Calculated properties

compound, symmetry, case, theory, remark, result, observed
ordered Si0.5Ge0.5, Ama2, [100] axis strained uniaxially by +1.6%, DFT (r2SCAN), without LO-TO splitting, highest phonon wavenumber at q = 0 (without LO–TO splitting) 472 cm⁻¹, "Si0.5Ge0.5 (diamond-type random alloy, Fd-3m): highest zone-centre phonon = 490 cm⁻¹ (film, 300 K, Raman scattering)"
KSrCO3F, P-6m2, -, DFT-PBE, -, lowest q = 0 optical phonon frequency ν_opt (minus sign if imaginary) 66.10 cm⁻¹; average electronic part of the relative permittivity 2.307; static refractive index n(0) averaged over directions 1.519; double refraction (ne − no) -0.119, "size of the birefringence = 0.1117 (at 532 nm, refractive indices measured at five wavelengths)"
layered perovskite Cs3Sb2Br9, -, -, MACE-MPA-0+D3(BJ) (machine-learned potential), without LO-TO splitting, highest phonon wavenumber at q = 0 (without LO–TO splitting) 213 cm⁻¹, "highest zone-centre phonon = 210 cm⁻¹ (layered vacancy-ordered perovskite, powder, 300 K, Raman spectroscopy)"
GaAl2B3N6, P3m1, -, LAK, -, density of electronic states g(E) within roughly 0.4 eV on either side of the Fermi level 0.036 states/eV per atom, -
2H-WSe2, -, at a pressure of 6 GPa, GFN1-xTB (tight binding), without LO-TO splitting, highest phonon wavenumber at q = 0 (without LO–TO splitting) 326 cm⁻¹, WSe2 (P63/mmc) at ambient pressure: highest zone-centre phonon = 310 cm⁻¹ (resonant Raman scattering)
Hf2MoN3, P-3m1, "(0001)-plane biaxial strain: +2.4%, cell clamped out of plane", DFT (r2SCAN), doubtful, strain energy per atom 19.65 meV per atom, -
InGa2Al5N8, P-42m, -, DFT-PBE, doubtful, hole effective mass (harmonic mean over directions) 0.556 m₀, -
KLaHfRuO6, F-43m, -, DFT-PBEsol, doubtful, highest spin moment of any atom 1.357 Bohr magnetons, -
PtPdSi2, Cc, -, PET-MAD-S 1.6 (machine-learned potential), -, shear modulus (VRH average) 71.33 GPa; Young's modulus E in the Hill approximation 186.6 GPa; highest phonon frequency at q = 0 for the cell used in the calculation 390.2 cm⁻¹; E − E(P21/m ordering) -3.188 meV per atom; Hill-averaged Poisson ratio 0.308; polycrystalline longitudinal elastic wave velocity vl 5.078 km/s, -
SiSI2, C2/m, [010] axis strained uniaxially by +1.5%, rVV10, -, a 14.85 angstrom; b-axis length 3.697 angstrom; lattice parameter c 10.94 angstrom; theoretical density 4.018 g/cm³; ⟨dNN⟩ 2.441 angstrom; shortest center-to-vertex distance in the S coordination polyhedron 2.074 angstrom, -
TaTi2NbO8, Pmmm, -, DFT (r2SCAN), -, density of electronic states g(E) within roughly 0.4 eV on either side of the Fermi level 0.423 states/eV per atom; spin polarisation in the vicinity of the Fermi level 56.37 %; highest spin moment of any atom 0.479 Bohr magnetons, -
Au2CuSn3, P-3m1, [1-100] axis strained uniaxially by -2%, DFT (r2SCAN), -, density of electronic states g(E) within roughly 0.4 eV on either side of the Fermi level 0.323 states/eV per atom, -